{"compound": "rhombohedral KYTe2", "space_group": "No. 166", "method": "r2SCAN shifted to the HSE06 gap + spin-orbit coupling", "ordinary refractive index at 589 nm": 2.82, "real part of the refractive index for E ∥ c at 589 nm": 2.53}
{"compound": "hexagonal Sc3CuIn3Si2", "space_group": "No. 189", "method": "r²SCAN", "unscreened plasma energy of the conduction electrons [eV]": 3.42, "smallest principal value of unscreened ħω_p [eV]": 2.93, "lowest-energy plasmon [eV]": 14.05, "solar absorptance of an opaque sample [%]": 45, "T_vis of a 10 nm film [%]": 21, "hyperbolic bandwidth [eV]": 0.00}
{"compound": "monoclinic AgPb2MnCl8", "space_group": "No. 10", "method": "r2SCAN+U+rVV10", "average QTAIM atomic volume of Ag [Å3]": 18.7, "average QTAIM atomic volume of Pb [Å3]": 23.3, "average QTAIM atomic volume of Mn [Å3]": 11.0, "average QTAIM atomic volume of Cl [Å3]": 30.3}
{"compound": "tetragonal SrAu5Si2Bi", "space_group": "No. 123", "method": "r²SCAN", "average QTAIM atomic volume of Sr [Å3]": 21.4, "average QTAIM atomic volume of Au [Å3]": 28.7, "average QTAIM atomic volume of Si [Å3]": 12.7, "average QTAIM atomic volume of Bi [Å3]": 24.3}
{"compound": "hexagonal TmAgSi", "space_group": "No. 189", "method": "r²SCAN", "color coordinate L*": 74, "CIE a*": 0.00, "color parameter b*": -1, "CIELAB chroma C*": 1}
{"compound": "monoclinic Mg3Ag6Ga2", "space_group": "No. 12", "method": "r²SCAN", "density of states at the Fermi level [per eV per atom]": 0.24}
{"compound": "rhombohedral FrTlCl2", "space_group": "No. 166", "method": "HSE06", "computed minimum direct band gap [eV]": 4.52, "computed band gap with SOC [eV]": 4.02, "computed direct band gap with SOC [eV]": 4.33}
{"compound": "rhombohedral MgPt4CuGa2", "space_group": "No. 166", "method": "r²SCAN", "Fermi-level DOS including spin-orbit effects [per eV per atom]": 0.44}
{"compound": "V2Pd2C", "space_group": "R-3m", "method": "r²SCAN", "density of states at the Fermi level [per eV per atom]": 1.02}
{"compound": "C10H8N8", "space_group": "P-1", "method": "r2SCAN+rVV10", "conduction-band density-of-states effective mass [m_e]": 16, "conduction-band effective DOS at room temperature [per cm³]": 1.6e+21, "CB1–CB2 separation [eV]": 0.00, "effective mass (holes) [m_e]": 3.4, "valence-band density-of-states effective mass [m_e]": 3.5, "N_v at room temperature [per cm³]": 1.7e+20}
{"compound": "LiPa2UO8", "space_group": "F222", "method": "r²SCAN", "conduction-band effective mass [m_e]": 11.00}
{"compound": "tetragonal MgPd5Cu2", "space_group": "No. 139", "method": "r²SCAN", "ε_1 at 633 nm": -9.3, "Im(ε) at 633 nm": 15}
{"compound": "trigonal KMgIrCl6", "space_group": "No. 163", "method": "r2SCAN+rVV10 shifted to the HSE06 gap", "ordinary refractive index at 589 nm": 1.83, "real part of the refractive index for E ∥ c at 589 nm": 1.80}
{"compound": "Li7In2", "space_group": "P-3m1", "method": "r²SCAN", "ρλ figure of merit along the worst transport axis [×10⁻¹⁶ Ω m²]": 14.1}
{"compound": "monoclinic XeF3", "space_group": "No. 14", "method": "r2SCAN shifted to the HSE06 gap + spin-orbit coupling", "real part of the refractive index for E ∥ b at 589 nm": 1.69, "589 nm refractive index for polarization 42° off the c-axis": 1.76, "589 nm refractive index along an indicatrix axis inclined at 45° to a": 1.85}
{"compound": "tetragonal TaAgZn2", "space_group": "No. 123", "method": "r²SCAN", "stiffness coefficient c11 [GPa]": 247, "stiffness coefficient c12 [GPa]": 77.4, "stiffness coefficient c13 [GPa]": 107, "stiffness coefficient c33 [GPa]": 166, "stiffness coefficient c44 [GPa]": 86.9, "stiffness coefficient c66 [GPa]": 25.3}
{"compound": "tetragonal NaLiS", "space_group": "No. 129", "method": "r²SCAN", "effective mass of electrons in the (001) plane [m_e]": 0.36, "electron effective mass along the c axis [m_e]": 0.32}
{"compound": "Pb4SBr6", "space_group": "Cm", "method": "r2SCAN+rVV10", "Pb 6s PDOS per atom integrated over occupied states": 2.0, "barycentre of the filled part of the Pb 6s band referenced to the valence band edge E_v [eV]": -6.69, "Pb 6p PDOS per atom integrated over occupied states": 1.4, "S 3p PDOS per atom integrated over occupied states": 4.7, "barycentre of the filled part of the S 3p band referenced to the valence band edge E_v [eV]": -1.04, "Br 4p PDOS per atom integrated over occupied states": 5.4}
{"compound": "monoclinic Na2Fe(AsO4)(CO3)", "space_group": "No. 11", "method": "r2SCAN+U", "sodium electric field gradient (V_zz) [×10²¹ V/m²]": 1.15, "Na-site field-gradient asymmetry parameter": 0.91, "Na NQCC (absolute value) [MHz]": 2.90, "highest nuclear quadrupole resonance frequency of sodium [MHz]": 1.64, "iron electric field gradient (V_zz) [×10²¹ V/m²]": -1.08, "Fe-site field-gradient asymmetry parameter": 0.40}
{"compound": "orthorhombic Nb3Rh2Pt3", "space_group": "No. 47", "method": "r²SCAN", "rhodium electric field gradient (V_zz) [×10²¹ V/m²]": -3.04, "Rh-site field-gradient asymmetry parameter": 0.90}
{"compound": "trigonal Na2LaIrH8", "space_group": "No. 164", "method": "r2SCAN + spin-orbit coupling", "bandgap (r2SCAN, SOC included) [eV]": 2.47}
{"compound": "monoclinic Pt2CuAu6", "space_group": "No. 12", "method": "r²SCAN", "nearest-neighbour Au–Au distance [angstrom]": 2.80, "nearest-neighbour Pt–Pt distance [angstrom]": 2.81, "NN Cu–Au separation [angstrom]": 2.82}
{"compound": "CaPtBi", "space_group": "Pnma", "method": "r²SCAN", "ρλ figure of merit along the worst transport axis [×10⁻¹⁶ Ω m²]": 36.2}
{"compound": "trigonal Na2Tl3RhF9", "space_group": "No. 164", "method": "r2SCAN shifted to the HSE06 gap", "ordinary refractive index at 589 nm": 1.52, "real part of the refractive index for E ∥ c at 589 nm": 1.62}
{"compound": "monoclinic Sr3B2S6", "space_group": "No. 12", "method": "r²SCAN", "NN B–S separation [angstrom]": 1.80, "NN Sr–S separation [angstrom]": 2.95}
{"compound": "orthorhombic Ta2Ni3B2", "space_group": "No. 65", "method": "r²SCAN", "nearest-neighbour B–B distance [angstrom]": 1.78, "NN Ni–B separation [angstrom]": 2.22, "nearest-neighbour Ni–Ni distance [angstrom]": 2.37, "NN Ta–B separation [angstrom]": 2.38}
{"compound": "SrCa(SO4)2", "space_group": "P-3m1", "method": "r²SCAN", "modulus of rigidity [GPa]": 26.5, "Young modulus [GPa]": 69.9, "Poisson's ratio (μ)": 0.32, "mass density [g cm⁻³]": 2.99, "hydrostatic bulk modulus [GPa]": 63.3, "universal anisotropy": 2.3}
{"compound": "monoclinic RbTl3Np2Se6", "space_group": "No. 12", "method": "r2SCAN+rVV10", "computed minimum direct band gap [eV]": 0.49, "computed band gap with SOC [eV]": 0.33}
{"compound": "cubic Gd4IrCd", "space_group": "No. 216", "system": "Gd-155 Moessbauer spectrometry", "method": "r²SCAN", "site-averaged isomer shift δ_IS (rel. to SmPd3 source) [mm/s]": 0.11}
{"compound": "monoclinic Ca3Si2P4", "space_group": "No. 14", "method": "r2SCAN + spin-orbit coupling", "valence-band spin-splitting energy [meV]": 0.00, "valence-band spin-splitting constant [eV Å]": 0.00, "spin splitting of the conduction band [meV]": 0.00, "conduction-band spin-splitting coefficient α [eV Å]": 0.00}
{"compound": "rhombohedral Ce4HfO10", "space_group": "No. 166", "method": "r2SCAN shifted to the HSE06 gap", "long-wavelength refractive index": 2.36, "high-frequency relative permittivity": 5.59, "589 nm refractive index": 2.49, "double refraction at long wavelengths": 0.020, "birefringence (λ = 589 nm)": 0.031, "ν_d": 14}
{"compound": "trigonal ordered Cd0.5Zn0.5Se", "space_group": "No. 156", "method": "r2SCAN + spin-orbit coupling", "bandgap (r2SCAN, SOC included) [eV]": 1.15, "observed": "Cd0.5Zn0.5Se (alloy, F-43m): band gap = 2.1 eV (experimental value quoted from Adachi's 2009 compilation)"}